{"compound": "MgYPdRh", "space_group": "F4̄3m, cubic", "method": "SG4", "volume [Å³/atom]": 17.7}
{"compound": "CuAl2-type Ta₂Ni", "system": "under biaxial strain of +1.5% in the (001) plane", "method": "r2SCAN", "volume [Å³/atom]": 15.8, "expt.": "unstrained Ta2Ni (I4/mcm): volume = 15.69 Å³/atom (diffraction)"}
{"compound": "WPt₂Cu", "space_group": "P4/mmm, tetragonal", "method": "LDA", "volume [Å³/atom]": 13.9}
{"compound": "Ag₄Hg", "space_group": "Immm, orthorhombic", "method": "PBEsol", "volume [Å³/atom]": 17.4}
{"compound": "Ti₆PdPt", "space_group": "Pm3̄, cubic", "method": "LDA", "volume [Å³/atom]": 15.0}
{"compound": "Hg₂Ge₂P₃Bi", "space_group": "C2, monoclinic", "method": "PBEsol", "volume [Å³/atom]": 24.7}
{"compound": "HgBe₄Se₂Te₃", "space_group": "R3m, rhombohedral", "method": "r2SCAN", "volume [Å³/atom]": 22.7}
{"compound": "Ti₃GaC", "space_group": "Cmcm, orthorhombic", "system": "uniaxial [001] strain of -0.8%", "method": "r2SCAN", "volume [Å³/atom]": 14.0}
{"compound": "In₂AlAs₂Sb", "space_group": "I4̄m2, tetragonal", "method": "r2SCAN", "volume [Å³/atom]": 28.5}
{"compound": "Mg₄Zn₃Ga", "space_group": "P4/mmm, tetragonal", "method": "HSE06", "volume [Å³/atom]": 18.4}
{"compound": "PbGe₉", "space_group": "I4̄m2, tetragonal", "method": "r²SCAN+rVV10", "volume [Å³/atom]": 24.2}
{"compound": "Rb₂HfBr₆", "space_group": "I4/m, tetragonal", "method": "TM", "remark": "doubtful", "volume [Å³/atom]": 32.5}
{"compound": "In2AlAsSb2", "space_group": "I-4m2", "method": "r2SCAN", "volume [Å³/atom]": 31.0}
{"compound": "TaCu5Al4", "space_group": "P4/mmm", "method": "HSE06", "volume [Å³/atom]": 13.5}
{"compound": "Fe₅Ga", "space_group": "C2/m, monoclinic", "system": "uniaxial [010] strain of +1.6%", "method": "PET-OMat-S (machine-learned potential)", "volume [Å³/atom]": 11.9}
{"compound": "CsBeBrCl₂", "space_group": "Cc, monoclinic", "method": "PET-OMat-S (machine-learned potential)", "volume [Å³/atom]": 34.5}
{"compound": "TiMo2Zr6N3", "space_group": "C2/m", "method": "r²SCAN+D3(BJ)-ATM", "volume [Å³/atom]": 16.6}
{"compound": "SrMg₂TeO₆", "space_group": "R3̄, rhombohedral", "system": "pressurized to 5 GPa", "method": "r2SCAN", "volume [Å³/atom]": 12.3}
{"compound": "LaSeO₃Cl", "space_group": "P2₁/m, monoclinic", "method": "r²SCAN+D3(BJ)-ATM", "volume [Å³/atom]": 23.3}
{"compound": "TiSnTe₄", "space_group": "I4̄, tetragonal", "method": "LDA", "volume [Å³/atom]": 33.0}
{"compound": "Ba₂SrAu₃O₆", "space_group": "C2/m, monoclinic", "method": "SevenNet-0 (machine-learned potential)", "volume [Å³/atom]": 22.9}
{"compound": "Mg₂B", "space_group": "P3̄m1, trigonal", "method": "PBEsol", "volume [Å³/atom]": 15.7}
{"compound": "Cu2PS4", "space_group": "I-42m", "system": "-1.2% biaxial strain in the (001) plane", "method": "PBEsol", "volume [Å³/atom]": 18.4}
{"compound": "SrBi₂O₆", "space_group": "P3̄1m, trigonal", "system": "under biaxial strain of +4.5% in the (101̄0) plane", "method": "PET-MAD-S 1.6 (machine-learned potential)", "volume [Å³/atom]": 16.9, "expt.": "unstrained SrBi2O6 (P-31m): volume = 15.77 Å³/atom (diffraction)"}